Simulation summary

Within r²SCAN, ZnAlBO4 (space group Pnma) is found to have an average volume per atom of 8.8 Å³/atom. Na3Pd13Si2 (space group P4/mmm) was studied in r²SCAN, where its average volume per atom equals 15.7 Å³/atom. Within r²SCAN, Cu11S9 (space group R3m) is found to have an average volume per atom of 16.3 Å³/atom. Within r2SCAN+U, LiMnPO4 (space group Pnma) is found to have an average volume per atom of 10.8 Å³/atom. In experiments on LiMnPO4 (Pnma), the volume is 10.81 Å³/atom (diffraction).